DFT results

GGA-PBEsol run on Ag2Au3Sn2 in C2/m, indium at the silver position (In(Ag)), 1 in 8 finished: unit-cell parameter a = 12.03 Å, unit cell dimension b = 3.622 Å, c-axis lattice parameter = 6.752 Å, doped-site bond distance d_avg, averaged over the 12 nearest neighbours = 3.130 Å, volume change per atom = 3.582 %
r²SCAN run on SSe2Y2 in Cmcm, chlorine at the sulfur position (Cl(S)), 1 in 6 finished: unit-cell parameter a = 3.946 Å, unit cell dimension b = 13.10 Å, c-axis lattice parameter = 9.547 Å, doped-site bond distance d_avg, averaged over the 4 nearest neighbours = 2.827 Å, volume change per atom = -0.240 %
GGA-PBEsol run on Co3GeNb3Si2 in P-6 finished: unit-cell parameter a = 6.165 Å, c-axis lattice parameter = 3.643 Å
r²SCAN run on Ta2Pt9In in P4/mmm finished: unit-cell parameter a = 3.982 Å, c-axis lattice parameter = 11.99 Å
r²SCAN run on CoCu2Se4Sn in I-42m, zinc at the copper position (Zn(Cu)), 1 in 8 finished: unit-cell parameter a = 5.684 Å, c-axis lattice parameter = 11.32 Å, doped-site bond distance d_avg, averaged over the 4 nearest neighbours = 2.463 Å, volume change per atom = 1.131 %
r²SCAN run on permingeatite (Cu3SbSe4) finished: unit-cell parameter a = 5.663 Å, c-axis lattice parameter = 11.29 Å; vs experimental value: a = 5.654, c = 11.256 Å (298 K)
r²SCAN run on Al3GaN4 in P-4m2, mercury at the aluminum position (Hg(Al)) (site 2 of 2), 1 in 24 finished: unit-cell parameter a = 3.138 Å, c-axis lattice parameter = 8.795 Å, doped-site bond distance d_avg, averaged over the 4 nearest neighbours = 2.193 Å, volume change per atom = 1.533 %
r²SCAN run on Ni7Au2 in P-31m finished: unit-cell parameter a = 4.531 Å, c-axis lattice parameter = 6.228 Å
r²SCAN run on Ga4NP2Sb in Cm finished: unit-cell parameter a = 6.575 Å, unit cell dimension b = 3.806 Å, c-axis lattice parameter = 12.71 Å, ρ = 4.978 g/cc, ⟨d_NN⟩ = 2.244 Å, mean bond length at the N site for 4-fold coordination = 2.170 Å
r²SCAN run on Si-I, substitutional tellurium atom (Te(Si)), 1 in 54 finished: unit-cell parameter a = 5.462 Å, doped-site bond distance d_avg, averaged over the 4 nearest neighbours = 2.642 Å, volume change per atom = 0.884 %
r²SCAN run on La2Rh4GaSn3 in P-4m2 finished: unit-cell parameter a = 4.451 Å, c-axis lattice parameter = 10.68 Å
HSE run on β-Al2TiO5 in Cmcm, Ni substituting for Al, 1 in 12 finished: unit-cell parameter a = 3.590 Å, unit cell dimension b = 9.370 Å, c-axis lattice parameter = 9.671 Å, doped-site bond distance d_avg, averaged over the 6 nearest neighbours = 1.988 Å, volume change per atom = 0.660 %
r²SCAN run on Al8MgSr3 in R3m finished: unit-cell parameter a = 5.752 Å, c-axis lattice parameter = 28.00 Å
r²SCAN run on Ir3Zn in I4/mmm, Ga substituting for Zn, 1 in 8 finished: unit-cell parameter a = 3.846 Å, c-axis lattice parameter = 7.570 Å, doped-site bond distance d_avg, averaged over the 12 nearest neighbours = 2.708 Å, volume change per atom = 0.159 %
r²SCAN run on epsilon-OTi finished: unit-cell parameter a = 4.977 Å, c-axis lattice parameter = 2.868 Å; vs experimental value: a = 4.994, c = 2.877 Å (single crystal, X-ray diffraction)
r2SCAN+D3(BJ) run on Mo3NbSe6Te2 in P1, antimony at the selenium position (Sb(Se)) (site 1 of 6), 1 in 12 finished: unit-cell parameter a = 3.396 Å, unit cell dimension b = 5.911 Å, c-axis lattice parameter = 13.71 Å, doped-site bond distance d_avg, averaged over the 3 nearest neighbours = 2.740 Å, volume change per atom = 0.150 %
r²SCAN run on Ba3Ag8 in Immm finished: unit-cell parameter a = 4.521 Å, unit cell dimension b = 4.761 Å, c-axis lattice parameter = 28.37 Å
HSE run on Pb3O4 in P42/mbc, Pd substituting for Pb (6-fold site), 1 in 12 finished: unit-cell parameter a = 8.863 Å, c-axis lattice parameter = 6.495 Å, doped-site bond distance d_avg, averaged over the 6 nearest neighbours = 2.008 Å, volume change per atom = -3.547 %
HSE run on Mg2Nb2O7 in P-1 finished: unit-cell parameter a = 5.282 Å, unit cell dimension b = 5.401 Å, c-axis lattice parameter = 10.39 Å
r2SCAN+rVV10 run on B2F2O3Pb in P31m finished: unit-cell parameter a = 4.511 Å, c-axis lattice parameter = 4.626 Å, ρ = 6.411 g/cc, ⟨d_NN⟩ = 1.582 Å, average interlayer spacing = 4.626 Å
r²SCAN run on CaCu4Al8 in C2/m finished: unit-cell parameter a = 10.15 Å, unit cell dimension b = 8.771 Å, c-axis lattice parameter = 5.099 Å
r²SCAN run on CuMg4Ni in P4/mcc finished: unit-cell parameter a = 6.302 Å, c-axis lattice parameter = 5.238 Å, ρ = 3.503 g/cc, ⟨d_NN⟩ = 2.622 Å, min. internuclear distance = 2.619 Å
r²SCAN run on CdHg3STe3 in Amm2 finished: unit-cell parameter a = 4.525 Å, unit cell dimension b = 9.069 Å, c-axis lattice parameter = 12.82 Å
r²SCAN run on ZnGePAs in I212121, Si substituting for Ge, 1 in 8 finished: unit-cell parameter a = 5.531 Å, unit cell dimension b = 5.571 Å, c-axis lattice parameter = 10.92 Å, doped-site bond distance d_avg, averaged over the 4 nearest neighbours = 2.320 Å, volume change per atom = -0.619 %